First-principles data

Ni3Rh2 in Immm by DFT-r2SCAN => bulk modulus K 229 GPa
Pt3Sb2 in #72 by r2SCAN+rVV10 => bulk modulus K 158 GPa
BaCu2Zn3 in #63 by r2SCAN+rVV10 => bulk modulus K 70 GPa
PrFe4B4 in #86 by DFT-r2SCAN => bulk modulus K 156 GPa
beta-gadolinium molybdate in #113 by r2SCAN+U => bulk modulus K 62 GPa
Nb2Te in C2/m by r2SCAN+rVV10 => bulk modulus K 117 GPa
LaSeS in #14 by DFT-r2SCAN => bulk modulus K 70 GPa
Hg2SiO4 in #62 by DFT-r2SCAN => bulk modulus K 70 GPa
Lu2In in #194 by DFT-r2SCAN => bulk modulus K 64 GPa
Fe3InSn2 in #191 by DFT-r2SCAN => bulk modulus K 98 GPa
AgSi2P3 in #9 by r2SCAN+rVV10 => bulk modulus K 96 GPa
CaCu3Ir4O12 in Im-3 by DFT-r2SCAN => bulk modulus K 241 GPa
As2Te2S in R-3m by DFT (LDA) => bulk modulus K 44 GPa
Sc2NiSi in #11 by DFT-r2SCAN => bulk modulus K 101 GPa
BaCu2SnSe4 in Ama2 by DFT-PBEsol => bulk modulus K 41 GPa
CdWN2 in #194 by r2SCAN+rVV10 => bulk modulus K 204 GPa
ZnHf6N3 in #11 by DFT-r2SCAN => bulk modulus K 167 GPa
Pd6Au5As in #71 by DFT-r2SCAN => bulk modulus K 157 GPa
In3AlP4 in I-42m by DFT-r2SCAN => bulk modulus K 74 GPa
calcium metagermanate garnet by DFT-r2SCAN => bulk modulus K 129 GPa [observed: bulk modulus = 124 GPa (garnet)]
Lu2Ag2Sn in #127 by DFT-r2SCAN => bulk modulus K 82 GPa
gamma-calcium orthosilicate in #62 by r2SCAN+rVV10 => bulk modulus K 102 GPa [observed: Ca2SiO4 (P21/c): bulk modulus = 103 GPa (powder)]
Mg6SiO8 in Fm-3m by DFT-r2SCAN => bulk modulus K 159 GPa
HfAu9 in C2/m by DFT-r2SCAN => bulk modulus K 156 GPa